PET-OMat-S (machine-learned potential) run on HfSi5C6 (P3m1, trigonal) finished: lowest zone-center optical phonon frequency (negative if imaginary) = -60.29 1/cm
DFT (PBEsol) run on ScHfMo2Ga2 (Amm2, orthorhombic), uniaxial [010] strain of +3%, laterally clamped finished: axial stress under uniaxial loading (tensile positive) = 6.261 GPa
DFT-LDA run on SrYCoO4 (Cmcm), Amm2 order with 78% unlike pairs finished: DOS near EF (about ±0.4 eV) = 0.431 states/eV per atom, spin polarization P close to the Fermi level = -53.79 %, largest local magnetic moment (spin contribution) = 0.808 μB
MACE-MPA-0 (machine-learned potential) run on PbRuO3 (Imma) finished: volume per atom = 13 A^3/atom
HSE06 hybrid DFT run on GeBi2Te4 (R-3m, rhombohedral), external pressure of 1.5 GPa finished: computed band gap = 0.8 eV; vs experimental value: GeBi2Te4 (R-3m) at ambient pressure: band gap 0.2 eV
PET-OMat-S (machine-learned potential) run on SnPbSi14 (P-42m) finished: arithmetic mean of the Voigt and Reuss shear moduli = 47.31 GPa, Young's modulus (Voigt–Reuss–Hill average) = 117.5 GPa, elastic stiffness coefficient c11 = 122.3 GPa, elastic stiffness coefficient c12 = 52.30 GPa, elastic stiffness coefficient c13 = 52.85 GPa, elastic stiffness coefficient c33 = 123.0 GPa
SevenNet-l3i5 (machine-learned potential) run on Zn4TeO7 (F-43m, cubic) finished: volume per atom = 14 A^3/atom
DFT (PBEsol) run on TiVFe2 (P4/mmm, tetragonal), uniaxial [001] strain of +1.2% finished: cell parameter a = 2.853 Å, c-axis length = 5.859 Å, crystallographic density Dx = 7.327 g cm⁻³, nearest-neighbor distance averaged over all atoms = 2.475 Å, minimum first-shell coordination distance d_min of Ti = 2.532 Å, maximum first-shell Ti–neighbour separation r_max = 2.532 Å
DFT (PBEsol) run on cubic Laves phase YAl2 finished: formation energy = -0.6 eV/atom; vs experimental value: formation enthalpy -151 kJ/mol (298 K)
DFT (PBE) run on 2H-ZnSe, ε_biax = +1.5% in the (0001) plane finished: computed lowest direct bandgap = 1.159 eV; vs experimental value: unstrained ZnSe (wurtzite, P63mc): band gap 2.8 eV (300 K, direct)
DFT (PBE) run on InAlSb2 (P-4m2, tetragonal) finished: elastic stiffness coefficient c33 = 65.00 GPa, elastic stiffness coefficient c44 = 30.23 GPa, Hill-averaged Poisson ratio = 0.265, theoretical Vickers hardness (Hv, empirical model) = 3.637 GPa, polycrystalline longitudinal sound velocity = 3.961 km/s, transverse sound velocity vt of the polycrystalline aggregate = 2.240 km/s
r2SCAN meta-GGA run on BeHg3Zn2Te6 (Cm, monoclinic) finished: mh* (harmonic average over directions) = 0.133 m0